RhSi [Pnma], (011) surface by RPBE => OH adsorption energy using the revised PBE functional of Hammer, Hansen and Nørskov -0.93 eV, COOH adsorption energy using the revised PBE functional of Hammer, Hansen and Nørskov -0.75 eV, OH adsorption energy minus COOH adsorption energy using the RPBE functional -0.18 eV
Al16Ti7NbO40 [#42] by HSE06 => calculated bandgap energy 0.31 eV
Cs15SrTa8I48 [#5] by r²SCAN+rVV10 => density ρ 5.30 g/cm³, formation energy with respect to competing phases 18 meV atom⁻¹, cohesion energy 3.22 eV atom⁻¹, N(EF) 0.10 per eV per atom
CuInTeS [#9], (010)-oriented surface by HSE06, as a correction to r²SCAN+rVV10 => HSE06 ionization potential of the most stable surface 5.40 eV, EA (HSE06) 4.13 eV
Dy3ZrN4 [#65] by r²SCAN+rVV10 => bulk modulus 203 GPa
Sr3WN4 [Pmn21] by an optimally tuned hybrid (PBE-based) => tuned SR EXX fraction 15.3 %, WF spread Ω for the orbital used to tune the hybrid 2.03 Å²
scheelite-type BaWO4 [I41/a] by HSE06 => bulk modulus calculated with the HSE06 hybrid functional 59 GPa, shear modulus calculated with the HSE06 hybrid functional 26 GPa, HSE06 Young's modulus 67 GPa; vs experimental value: bulk modulus = 57 GPa
Ga4SnSb2Te [#121], O interstitial (O_i) by r²SCAN+rVV10 (remark: with the framework broken) => single-atom oxygen binding energy in the host 1.61 eV
Hf9W4B [#194], (10-11)-oriented surface by r2SCAN => work function Φ 3.94 eV
CsBSe3 [P21/c], interstitial H by the study of a defect (r²SCAN+rVV10, against HSE06's band edges, with one trapped carrier's self-interaction removed) => ΔHf of the defect at EF = E_VBM + Eg/2 in its most favorable growth limit 1.21 eV
ZnInAsTe [#160] by HSE06 => net magnetization 0.00 μ_B/atom
Zr5Ge3 [#193], (0001)-oriented surface by the study of adsorption in HSE06+D4 (starting from r²SCAN's structures) => O adsorption energy (HSE06+D4) -3.57 eV
CeNbO4 [I41/a] by r2SCAN => calculated bandgap energy 0.76 eV; vs experimental value: CeNbO4 (monoclinic fergusonite, C2/c): band gap = 3.25 eV (powder, 300 K, diffuse reflectance)
ordered Cd0.25Zn0.75Se [#121] by r2SCAN => density ρ 5.37 g/cm³, formation energy with respect to competing phases 8 meV atom⁻¹, cohesion energy 2.77 eV atom⁻¹
Li2PbGeS4 [I-42m], (101) surface by r2SCAN => ionization energy 5.44 eV
ZnAl2O4 spinel, gap: G0W0 by the Bethe-Salpeter equation (on r²SCAN's bands, from G0W0's gap) => calculated optical gap (first bright exciton, based on the G₀W₀ band gap) 6.82 eV
PdIn3 [#63] by r2SCAN => density ρ 8.62 g/cm³, formation energy with respect to competing phases 46 meV atom⁻¹, cohesion energy 3.16 eV atom⁻¹, N(EF) 0.30 per eV per atom
K2Cu2SnTe4 [Fmm2] by the study of doping limits (r²SCAN+rVV10, against HSE06's band edges) => n-type doping limit below the CBM 0.09 eV, p-type pinning energy relative to the VBM 0.26 eV
KCo(C2H8N2)(CO3)2·H2O [P2/c] by r²SCAN+U+rVV10 => density ρ 2.06 g/cm³, formation energy with respect to competing phases 80 meV atom⁻¹
ZnBeSi2N4 [#82] by a hybrid's calculation of manganese's light (HSE06 ΔSCF on r²SCAN+U's structure, scaled to measurement) => Eem(Mn²⁺) 1.944 eV
FeTi16Sn3O40 [#1] by HSEsol => heat of formation -2.93 eV atom⁻¹
ScZrMnCo3 [#160] by r2SCAN => site magnetic moment (max.) 2.93 μ_B, magnetisation μ0M 0.71 T, absolute DOS spin polarization at EF 34 %, energy gain of the FM state over the most stable alternative spin configuration 65 meV per magnetic atom
OsSi2 [Cmce], (101) surface by r2SCAN => surface energy σ 1.74 J m⁻²
Cu16MnFe7Sn8Se32 [#121] by r2SCAN => heat of formation -0.38 eV atom⁻¹